Q: What does GGA-PBEsol give for TiPtS4 (space group I41md)?
A: The cell volume per atom is 18.6 Å³/atom.

Task: estimate the r²SCAN result for Ca2AuCu4As3 (space group P-4m2).
Answer: cell volume per atom 17.7 Å³/atom

Task: estimate the r2SCAN+rVV10 result for the neutral Se vacancy (V_{Se}) (site 7 of 8) in ordered NbW0.5Mo0.5Se4 (space group P1) (supercell of 24 atoms).
Answer: average nearest-neighbor outward relaxation at the defect site -0.110 Å and maximum atomic displacement in the host lattice 0.135 Å

Q: What does r²SCAN give for In substituting for Sn in Sr2SnO4 (space group Pbam) (1 in 4)?
A: The calculated maximum gap around the Fermi energy is 2.939 eV and the calculated occupied-unoccupied gap is 0.000 eV.
In experiments on undoped Sr2SnO4 (Cmce), the optical gap is 4.6 eV (roughly, at an unstated temperature, by optical absorption).

Q: What does GGA-PBEsol give for a vanadium-on-Ti substitution (site 2 of 2) in D024 TiPd3 (space group P63/mmc) (substitution level 1/12)?
A: The substitution energy E_sub is 1.89 eV.

Q: What does r²SCAN give for an Au-on-Ir substitution (Au_{Ir}) in YTiNbIr2 (space group I-4m2) (substitution level 1/10)?
A: The DOS within ~0.4 eV of E_F is 0.653 states/eV per atom.

Q: What does PBEsol+DMFT give for neutral antisite Co on the Mn sublattice (Co_{Mn}) (next to 4 Mn and 4 Sb) in Mn2CoSb (space group F-43m) (supercell of 32 atoms)?
A: The largest persistent d-electron local moment in the paramagnet is 3.365 μB and the largest equal-time local magnetic moment of any d shell is 3.543 μB.

Task: estimate the r²SCAN result for an Ag-on-Cu substitution (Ag_{Cu}) in wurtzite-stannite Cu2ZnSiS4 (substitution level 1/8).
Answer: a 7.326 Å, b 6.472 Å, c-axis length 6.159 Å, doped-site bond distance d_avg, averaged over the 4 nearest neighbours 2.485 Å and ΔV/V (per-atom volumes) 1.900 %

Task: estimate the GGA-PBEsol result for the (11-20) Rh3Zn2Sb surface (space group P-3m1) (8.7 Å slab).
Answer: work function φ 4.90 eV

Task: estimate the GGA-PBEsol result for MoPt4 (space group I4/m).
Answer: lowest optical-branch frequency at the BZ center (negative for an imaginary mode) 118.8 cm^-1

Task: estimate the LDA result for an In-on-Ge substitution (In_{Ge}) in GeS2 (space group I-42d) (substitution level 1/16) (remark: doubtful: the moment doesn't fit the electron count, so bands are partly filled on this k-mesh).
Answer: cell spin magnetic moment 0.722 μB and maximum local spin moment 0.052 μB

Q: What does MACE-MPA-0 (machine-learned potential) give for In2SnTeO8 (space group Cmmm)?
A: The Hill shear modulus is 67.11 GPa, the Young's modulus (Voigt–Reuss–Hill average) is 175.0 GPa, the Voigt-Reuss-Hill Poisson ratio ν_VRH is 0.304, the polycrystalline longitudinal sound velocity is 6.066 km s⁻¹, the transverse sound velocity v_t of the polycrystalline aggregate is 3.221 km s⁻¹ and the Θ_D (elastic) is 456.7 K.